Simulation summary

* Mg2GeSnN4 (space group Pc), +1% biaxial strain in the (001) plane: PBE a-axis lattice constant 5.439 Å, b lattice parameter 6.892 Å, lattice parameter c 5.704 Å, crystal density 4.597 g/cc, mean nearest-neighbour distance 1.992 Å, shortest N–neighbor distance in the first coordination shell 1.890 Å
* MgCdZnO3 (space group No. 8), (001) biaxial strain, ε = +1%: r2SCAN a-axis lattice constant 12.47 Å, b lattice parameter 3.374 Å, lattice parameter c 7.909 Å, crystal density 5.175 g/cc, mean nearest-neighbour distance 2.006 Å, shortest Mg–neighbor distance in the first coordination shell 1.950 Å
* ScAlO3 (space group C2/c), at 12 GPa: r2SCAN a-axis lattice constant 8.610 Å, b lattice parameter 5.061 Å, lattice parameter c 4.988 Å, crystal density 4.453 g/cc, mean nearest-neighbour distance 1.878 Å, shortest Al–neighbor distance in the first coordination shell 1.841 Å; vs observed: ScAlO3 (perovskite, Pnma) at ambient pressure: density 4.28 g/cm³
* Ag3Bi2SbS6 (space group No. 164), under 1.5 GPa pressure: PBE a-axis lattice constant 3.998 Å, lattice parameter c 18.79 Å, crystal density 6.738 g/cc, mean nearest-neighbour distance 2.774 Å, shortest Bi–neighbor distance in the first coordination shell 2.840 Å, maximum first-shell Bi–neighbour separation r_max 2.841 Å
* Tm2Mn12GaGe11 (space group P6mm): PBE a-axis lattice constant 5.165 Å, lattice parameter c 16.26 Å
* Mn2AlP2 (space group No. 65): PBE (remark: doubtful) a-axis lattice constant 3.734 Å, b lattice parameter 15.71 Å
* NbMo3S8 (space group No. 44), (001) biaxial strain, ε = +0.5%: PBE+D3(BJ) a-axis lattice constant 3.205 Å, b lattice parameter 23.94 Å, lattice parameter c 5.520 Å, crystal density 4.996 g/cc, mean nearest-neighbour distance 2.408 Å, shortest Nb–neighbor distance in the first coordination shell 2.436 Å
* PdNiGeSi (space group Pm): r2SCAN a-axis lattice constant 5.475 Å, b lattice parameter 3.433 Å, lattice parameter c 11.96 Å, crystal density 7.853 g/cc, mean nearest-neighbour distance 2.364 Å, conventional-cell β 90.05 degrees
* ZrMnSi (space group Pnma), no spin: PBEsol a-axis lattice constant 6.409 Å, b lattice parameter 4.028 Å, lattice parameter c 6.859 Å, crystal density 6.536 g/cc, mean nearest-neighbour distance 2.467 Å
* PtPdSi2 (space group No. 26): PBEsol a-axis lattice constant 3.541 Å, b lattice parameter 6.009 Å, lattice parameter c 5.555 Å, crystal density 10.05 g/cc, mean nearest-neighbour distance 2.428 Å, shortest Pt–neighbor distance in the first coordination shell 2.415 Å
* Mg2LaNi6Cu3 (space group No. 194): PBE a-axis lattice constant 4.983 Å, lattice parameter c 15.77 Å
* TaSn2S6 (space group P-3m1), at 3 GPa: rev-vdW-DF2 a-axis lattice constant 3.537 Å, lattice parameter c 16.78 Å, crystal density 5.578 g/cc, mean nearest-neighbour distance 2.533 Å, Ta-site bond length averaged over the 6 nearest neighbours 2.504 Å
* Sb2TiAlO6 (space group No. 25), under 2.5 GPa pressure: PBEsol a-axis lattice constant 3.668 Å, b lattice parameter 7.335 Å, lattice parameter c 4.392 Å, crystal density 5.824 g/cc, mean nearest-neighbour distance 1.905 Å, shortest Al–neighbor distance in the first coordination shell 1.765 Å
* Co2InSn (space group No. 4), under 4 GPa pressure: PBE a-axis lattice constant 4.982 Å, b lattice parameter 4.979 Å, lattice parameter c 4.993 Å, crystal density 9.427 g/cc, mean nearest-neighbour distance 2.576 Å, Sn-site bond length averaged over the 13 nearest neighbours 2.865 Å
* Zr2Fe3Ga (space group No. 194): PBEsol a-axis lattice constant 4.950 Å, lattice parameter c 8.055 Å, crystal density 8.153 g/cc, mean nearest-neighbour distance 2.570 Å, shortest Fe–neighbor distance in the first coordination shell 2.383 Å, maximum first-shell Fe–neighbour separation r_max 2.894 Å
* ordered WS1.25Se0.75 (space group No. 156): PBE+D3(BJ) a-axis lattice constant 3.200 Å, lattice parameter c 24.77 Å, crystal density 8.564 g/cc, mean nearest-neighbour distance 2.441 Å, shortest W–neighbor distance in the first coordination shell 2.409 Å, maximum first-shell W–neighbour separation r_max 2.529 Å
* alpha-germanium nitride: LDA a-axis lattice constant 8.201 Å, lattice parameter c 5.930 Å, crystal density 5.267 g/cc, mean nearest-neighbour distance 1.830 Å, shortest Ge–neighbor distance in the first coordination shell 1.823 Å, maximum first-shell Ge–neighbour separation r_max 1.846 Å; vs observed: a = 8.202, c = 5.941 Å (powder), density 5.25 g/cm³ (α)
* ordered InP0.5As0.5 (space group No. 160), (0001) biaxial strain, ε = -3%: PBEsol a-axis lattice constant 4.105 Å, lattice parameter c 84.52 Å, crystal density 5.422 g/cc, mean nearest-neighbour distance 2.544 Å, shortest P–neighbor distance in the first coordination shell 2.528 Å, maximum first-shell P–neighbour separation r_max 2.543 Å
* Cd3SeTe2 (space group P3m1), at 3 GPa: LDA a-axis lattice constant 4.373 Å, lattice parameter c 10.69 Å, crystal density 6.297 g/cc, mean nearest-neighbour distance 2.648 Å, shortest Te–neighbor distance in the first coordination shell 2.710 Å, maximum first-shell Te–neighbour separation r_max 2.736 Å
* Fe2PCl (space group No. 99), ε_[110] = -2%, uniaxial: rev-vdW-DF2 a-axis lattice constant 3.403 Å, lattice parameter c 5.714 Å, crystal density 4.470 g/cc, mean nearest-neighbour distance 2.313 Å, shortest P–neighbor distance in the first coordination shell 2.284 Å, maximum first-shell P–neighbour separation r_max 2.284 Å
* Ti5Nb2NiSi8 (space group No. 6), (001) biaxial strain, ε = -1%: PBEsol a-axis lattice constant 4.864 Å, b lattice parameter 3.568 Å, lattice parameter c 13.33 Å, crystal density 5.112 g/cc, mean nearest-neighbour distance 2.418 Å, shortest Nb–neighbor distance in the first coordination shell 2.495 Å
* ZrSe2 (zirconium diselenide) (space group No. 164), under 3 GPa pressure: r2SCAN+D3(BJ) a-axis lattice constant 3.729 Å, lattice parameter c 5.908 Å, crystal density 5.815 g/cc, mean nearest-neighbour distance 2.668 Å, Zr-site bond length averaged over the 6 nearest neighbours 2.668 Å; vs observed: ZrSe2 (1T trigonal, P-3m1) at ambient pressure: a = 3.771, c = 6.128 Å (powder X-ray diffraction refinement); ZrSe2 (P-3m1) at ambient pressure: density 5.47 g/cm³
* CrGeTe2 (space group No. 58), (001) biaxial strain, ε = +0.8%: PBE a-axis lattice constant 6.854 Å, b lattice parameter 7.372 Å, lattice parameter c 4.067 Å, crystal density 6.138 g/cc, mean nearest-neighbour distance 2.875 Å, shortest Ge–neighbor distance in the first coordination shell 2.943 Å
* Li2CoOF2 (space group P4/nmm): PBE+U a-axis lattice constant 2.930 Å, lattice parameter c 12.67 Å
* Fe2Co3Ni3 (space group No. 115), (001) biaxial strain, ε = +1.5%: PBEsol a-axis lattice constant 3.556 Å, lattice parameter c 6.761 Å, crystal density 9.023 g/cc, mean nearest-neighbour distance 2.446 Å, shortest Ni–neighbor distance in the first coordination shell 2.447 Å, maximum first-shell Ni–neighbour separation r_max 2.515 Å
* ordered Pb3Cd0.5Zn0.5Se4 (space group No. 10), (001) biaxial strain, ε = +1.5%: PBE a-axis lattice constant 7.447 Å, b lattice parameter 4.414 Å, lattice parameter c 14.26 Å, crystal density 7.464 g/cc, mean nearest-neighbour distance 2.826 Å, shortest Zn–neighbor distance in the first coordination shell 2.455 Å
* In6SbAs5 (space group No. 156), ε_[0001] = -3%, uniaxial: r2SCAN a-axis lattice constant 4.406 Å, lattice parameter c 20.81 Å, crystal density 5.625 g/cc, mean nearest-neighbour distance 2.629 Å, shortest As–neighbor distance in the first coordination shell 2.601 Å, maximum first-shell As–neighbour separation r_max 2.662 Å
* HfOsSi (space group P-62m), -2.4% uniaxial strain along [11-20]: r2SCAN a-axis lattice constant 6.580 Å, lattice parameter c 3.761 Å, crystal density 14.22 g/cc, mean nearest-neighbour distance 2.556 Å, shortest Si–neighbor distance in the first coordination shell 2.461 Å, maximum first-shell Si–neighbour separation r_max 2.747 Å
* CuScAsCl (space group No. 160): PBE+D3(BJ) a-axis lattice constant 3.838 Å, lattice parameter c 20.83 Å, crystal density 4.104 g/cc, mean nearest-neighbour distance 2.457 Å
* orthorhombic bismuth trifluoride: PBE a-axis lattice constant 6.549 Å, b lattice parameter 7.106 Å, lattice parameter c 5.100 Å, crystal density 7.443 g/cc, mean nearest-neighbour distance 2.323 Å, shortest F–neighbor distance in the first coordination shell 2.261 Å; vs observed: a = 6.56, b = 7.017, c = 4.845 Å (powder XRD, on the paper's own axes); BiF3 (cubic D03 type, Fm-3m): density 8.73 g/cm³
* Sr2V2Ir4Ge3 (space group No. 63): PBE a-axis lattice constant 10.29 Å, b lattice parameter 7.582 Å, lattice parameter c 11.46 Å
* Fe4Co (space group No. 69): PBEsol a-axis lattice constant 2.789 Å, b lattice parameter 3.953 Å, lattice parameter c 19.78 Å, crystal density 8.599 g/cc, mean nearest-neighbour distance 2.415 Å, shortest Co–neighbor distance in the first coordination shell 2.412 Å